Simulation summary

- rhombohedral Mg₂AgO₆Cl (space group R3): DFT (r2SCAN) 589 nm reflectivity 14.71 %, optical constant n at 589 nm 1.469, absorption index k at 589 nm 0.891, optical constant n at 193 nm 1.811, absorption index k at 193 nm 0.343
- tetragonal CaYPd₄Si₂P₂ (space group P4mm): DFT (PBEsol) 589 nm reflectivity 46.79 %, optical constant n at 589 nm 2.671, absorption index k at 589 nm 2.570, optical constant n at 193 nm 1.878, absorption index k at 193 nm 1.791
- ZnGaNO (space group Pca21): PBE0 (remark: doubtful) 589 nm reflectivity 11.95 %, absorption index k at 589 nm 0.000
- CdSnAs2 (space group Ama2): DFT (PBEsol) 589 nm reflectivity 36.41 %, optical constant n at 589 nm 3.523, absorption index k at 589 nm 1.305, optical constant n at 193 nm 0.998, absorption index k at 193 nm 2.242; vs expt.: CdSnAs2 (I-42d): refractive index = 3.7 (experimental value quoted from a compilation)